DFT results

Q: What does PBE give for P replacing Se (P(Se)) in a sheet of molybdenum(IV) selenide (12.5% P doping)?
A: The work function is 5.32 eV.

Task: estimate the r2SCAN result for a neutral Zn-on-S antisite (Zn(S)) (site 4 of 6) in monoclinic CdZn3S3Se (space group #8) (calculated in a cell of 32 atoms).
Answer: calculated widest gap near the Fermi level 0.367 eV and calculated gap between filled and empty levels 0.000 eV

Q: What does PBEsol give for Hf replacing Zr (Hf(Zr)) (next to 5 C and 1 N) in tetragonal Zr2CN (space group #123) (8.33% Hf doping)?
A: The density of states within about 0.4 eV of the Fermi level is 0.247 states/eV per atom.

Task: estimate the HSE06@PBE result for a neutral Ca-on-W antisite (Ca(W)) (site 2 of 2) in tetragonal BaCaW2O8 (space group #82) (calculated in a cell of 24 atoms).
Answer: calculated widest gap near the Fermi level 5.234 eV and calculated gap between filled and empty levels 5.234 eV

Task: estimate the HSE06@PBE result for cubic Li4Mg4AsP3 (space group #215).
Answer: calculated band gap 2.00 eV

As measured, CsFe2As2 (122-type iron arsenide, I4/mmm) has a work function of 1.3 eV ((001) face, photoemission spectroscopy).
Task: estimate the PBE result for a (101)-oriented tetragonal CsFe2As2 surface (space group #139) (7.2-Å-thick slab).
Answer: work function 3.52 eV

Task: estimate the PBEsol result for B substituting for C in Nb2CSn MAX phase (space group P63/mmc) (1 in 8).
Answer: lattice constant a 3.233 Å, lattice constant c 13.77 Å, mean distance from the doped site to its 6 nearest neighbours 2.227 Å and change in volume per atom 0.295 %

Task: estimate the PBE result for monoclinic MnFeTa2O8 (space group #8).
Answer: mean distance from Fe to its 6 nearest neighbours 2.073 Å and mean distance from Mn to its 6 nearest neighbours 1.983 Å

Task: estimate the r²SCAN+D4 result for InGa3Te2SeS (space group Cm).
Answer: hole mass (harmonic mean over directions) 0.366 m_e

Q: What does SevenNet-0 (machine-learned potential) give for a (100)-oriented tetragonal BaMg2Pb2 surface (space group #129) (4.9-Å-thick slab)?
A: The surface energy is 0.40 J/m2.

Q: What does r2SCAN give for a film with its surfaces parallel to the (110) planes of LaCu2In (roughly 7 Å in thickness, outermost In sites occupied by Pd)?
A: The density of states within about 0.2 eV of the Fermi level is 0.453 states/eV per atom.

Q: What does PET-OMat-S (machine-learned potential) give for a (100)-oriented orthorhombic TaNbN2 surface (space group #44) (7.3-Å-thick slab)?
A: The surface energy is 2.71 J/m2.